Calculations on USbSe [P4/nmm] with PBE yield a volume of 25.2 Å³ per atom. Experiment gives it a volume of 25.20 Å³/atom (diffraction). With PBE0, we obtain for Ra2LaOsO6 [Fm-3m] a calculated least direct gap of 2.94 eV and a density of 9.02 g/cm³. Calculations on Li2Ni3CuSi2 [P-4m2] with r²SCAN yield a net magnetic moment of 0.00 μB per atom. Calculations on β-LiGaO2 with an optimally tuned hybrid with spin-orbit coupling yield a calculated band gap of 6.49 eV. When LiGaO2 (Pna21) is measured, the band gap is 5.6 eV (orthorhombic).